First-principles data

Compound & Symmetry & System & measured & Functional & Remark & Result \\
\hline
L12 FePt$_3$ & - & - & ordered moment 3.3 μB (for Fe, neutron diffraction) & WC & not the ground state & density of states within about 0.4 eV of the Fermi level 1.064 states/eV per atom; spin polarisation near the Fermi level -39.15 %; largest spin moment on one atom 3.289 μB \\
NbMoN$_2$ (niobium molybdenum nitride) & P6$_3$/mmc & - & - & HSE06 & - & density of states within about 0.4 eV of the Fermi level 0.208 states/eV per atom \\
intermetallic Pt$_2$In$_3$ & P$\bar{3}$m1 & - & - & r2SCAN & - & density of states within about 0.4 eV of the Fermi level 0.228 states/eV per atom \\
CdTi$_2$C (cadmium titanium carbide) & R$\bar{3}$m & - & - & LAK & - & density of states within about 0.4 eV of the Fermi level 0.462 states/eV per atom \\
PtNiGe & P4/nmm & - & - & PBEsol & - & density of states within about 0.4 eV of the Fermi level 0.232 states/eV per atom \\
intermetallic Rh$_3$Sn & Pm$\bar{3}$m & - & - & LDA (VWN) & - & density of states within about 0.4 eV of the Fermi level 1.139 states/eV per atom \\
CsKAgF$_5$ (cesium potassium silver fluoride) & Pmm2 & 2 + 2 superlattice & - & LDA & - & density of states within about 0.4 eV of the Fermi level 0.442 states/eV per atom \\
NbPtSe3Te & P3m1 & - & - & LAK & - & density of states within about 0.4 eV of the Fermi level 0.331 states/eV per atom \\